DFT results

MACE-MPA-0+D3(BJ) (machine-learned potential) run on Na₂Se [P6₃/mmc], at p = 0.5 GPa finished: bulk modulus = 35 GPa
PET-OMat-S (machine-learned potential) run on HfMoN2 [P-6m2] finished: bulk modulus = 250 GPa
MACE-MPA-0 (machine-learned potential) run on Fe₂LaSrO₆ [P4/mmm] finished: bulk modulus = 157 GPa
DFT-LDA run on SnZrSr₂O₆ [C2/m] finished: bulk modulus = 170 GPa
DFT-LDA run on ReCs₂Cl₆ [Fm3̄m] finished: bulk modulus = 22 GPa
revTPSS run on GeSi3 [P-4m2] finished: bulk modulus = 88 GPa
PET-MAD-S 1.6 (machine-learned potential) run on NbRu2 [Fd-3m] finished: bulk modulus = 249 GPa
SevenNet-0+D3(BJ) (machine-learned potential) run on ordered GaTe₀.₂₅Se₀.₇₅ [P3m1] finished: bulk modulus = 29 GPa
Stillinger-Weber (force field) run on ordered ZnSe₀.₂₅S₀.₇₅ [P4̄3m] finished: bulk modulus = 80 GPa
MACE-MPA-0 (machine-learned potential) run on Ni₃RuSi₄ [Pm] finished: bulk modulus = 170 GPa
MACE-MPA-0 (machine-learned potential) run on Mg3GeO4 [Cmmm] finished: bulk modulus = 143 GPa
PET-OMat-S (machine-learned potential) run on Zn₅Cu₄Ni [P4/mmm] finished: bulk modulus = 117 GPa
DFT-LDA run on Zr₂PbSrO₆ [Pmm2] finished: bulk modulus = 147 GPa
DFT (PBE) run on Heusler Ru₂AlTi [Fm3̄m] finished: bulk modulus = 210 GPa
MACE-MPA-0 (machine-learned potential) run on zinc blende MgSe finished: bulk modulus = 50 GPa; vs observed: MgSe (Fm-3m): bulk modulus 62.8 GPa (powder, energy-dispersive X-ray diffraction under pressure)
DFT (PBE) run on L12 Ag₃Mg finished: bulk modulus = 78 GPa
MACE-MPA-0 (machine-learned potential) run on Cu₄Ni₂Co [Imm2] finished: bulk modulus = 154 GPa
PET-OMAD-S+D3(BJ) (machine-learned potential) run on PbSi5C6 [P3m1] finished: bulk modulus = 196 GPa
SevenNet-l3i5 (machine-learned potential) run on AlLiSi [P4/nmm] finished: bulk modulus = 35 GPa
PET-OMat-S (machine-learned potential) run on K2BiNbO6 [P4/mmm] finished: bulk modulus = 110 GPa
PET-MAD-S 1.6 (machine-learned potential) run on CuLiCl₂ [P4/mmm] finished: bulk modulus = 51 GPa
vdW-DF-cx run on NaCl-type SnSe finished: bulk modulus = 54 GPa; vs observed: SnSe (Pnma): bulk modulus 31 GPa (isothermal)
PET-OMat-S+D3(BJ) (machine-learned potential) run on zinc-blende CdS [F-43m] finished: bulk modulus = 58 GPa; vs observed: CdS (P63mc): bulk modulus 61.5 GPa
PET-MAD-S 1.6 (machine-learned potential) run on 2H-Si₀.₅Ge₀.₅, wurtzite starting geometry finished: bulk modulus = 80 GPa
DFT (PBEsol) run on InGa2N3 [P3m1] finished: bulk modulus = 163 GPa
MACE-MPA-0 (machine-learned potential) run on AuInCr4Te8 [F-43m] finished: bulk modulus = 53 GPa
PET-OMat-S (machine-learned potential) run on Al₃PAsSb [P3m1], constrained to the Ga₃PAsSb lattice finished: bulk modulus = 60 GPa
GFN1-xTB (tight binding) run on ordered Sn₀.₂₅Ge₀.₁₂₅Si₀.₆₂₅ [Cmm2] finished: bulk modulus = 71 GPa
DFT (PBE) run on Ge [Cmcm] finished: bulk modulus = 52 GPa; vs observed: Ge (diamond, Fd-3m): bulk modulus 76 GPa
DFT (PBEsol) run on Zr4CN3 [Pm-3m] finished: bulk modulus = 262 GPa
DFT (PBE) run on TaBaO₃ [Pm3̄m] finished: bulk modulus = 178 GPa
DFT (PBE) run on WS3 [Pm-3m] finished: bulk modulus = 96 GPa